Calculated properties

crystal	space group	system	measured	functional	remark	result
Na4AgAlSn2	C2/m, No. 12	-1% [001] uniaxial strain	-	DFT (PBEsol)	-	volume 25.8 Å³ per atom
SnO	-	atomically thin sheet, +2% uniaxial strain along the shortest lattice vector	-	DFT (PBE)	-	ionization potential 5.24 eV
GeSi13	Cm	-	-	DFT (PBE)	-	calculated smallest direct gap 0.970 eV
PbSe	P63/mmc, No. 194	-	PbSe (Fm-3m): electron mass = 0.07 m_e (300 K)	DFT-LDA	-	mean electron effective mass 0.19 electron masses
InSe	-	atomically thin sheet, uniaxial ΔL/L0 = -0.8% along the in-plane direction orthogonal to a shortest lattice vector	-	DFT (PBE)	-	electron affinity 4.55 eV
CdSnMg2O4	Imm2	-	-	MACE-MPA-0 (machine-learned potential)	-	lowest optical phonon at the zone centre (negative if imaginary) 47.75 cm⁻¹
Hf3Se5Te	-	atomically thin sheet	-	DFT (PBE)	-	electron affinity 4.88 eV
CoAl	R-3m, No. 166	under biaxial strain of +1% in the (0001) plane	-	LAK	-	density of states within about 0.2 eV of the Fermi level 0.499 states/eV per atom; mean Fermi velocity 4.648 10⁵ m/s; spin polarisation near the Fermi level -44.51 %; largest spin moment on one atom 1.569 μB
BaSrHgAs2	P3m1, No. 156	+4.5% [1-100] uniaxial strain, lateral dimensions fixed	-	DFT (PBEsol)	-	mean distance to the nearest neighbour 3.027 Å; shortest distance from Sr to its first shell of neighbours 3.073 Å; longest distance from Sr to its first shell of neighbours 3.777 Å
Ag5CuSn2	Pmm2, No. 25	+1.5% [100] uniaxial strain, lateral dimensions fixed	-	PW91	-	calculated band gap 0.00 eV
Ta2O5	I4/mmm, No. 139	pressurized to 2.5 GPa	Ta2O5 (Pmmm) at ambient pressure: volume = 12.73 Å³/atom (diffraction)	MACE-MPA-0 (machine-learned potential)	-	volume 18.6 Å³ per atom
Hg3Zn2Se2Te3	R3m	-1.2% uniaxial strain along [11-20]	-	DFT (PBE)	-	volume 31.2 Å³ per atom
IrCo2NiAl4	Pmmm, No. 47	under biaxial strain of -2.25% in the (001) plane	-	DFT (PBE)	-	calculated band gap 0.00 eV
Sn2ZrTiO6	P4mm	-	-	B3LYP	-	calculated band gap 3.20 eV
HfZrNb2O8	P-4m2	-	-	WC	doubtful	density of states within about 0.4 eV of the Fermi level 0.513 states/eV per atom
CeFeCoGe2	I-4m2, No. 119	under biaxial strain of -1% in the (001) plane	-	PET-OMat-S (machine-learned potential)	-	volume 16.3 Å³ per atom